DFT results

Crystal & Symmetry & lab value & Method & Volume [Å³ per atom] \\
\hline
Zr2Se & P4/nmm & Zr2Se (Pnnm): volume 19.98 Å³/atom (diffraction) & HSE06 & 21.3 \\
alpha′-Ag$_{3}$In & - & volume 17.79 Å³/atom (diffraction) & LDA & 17.3 \\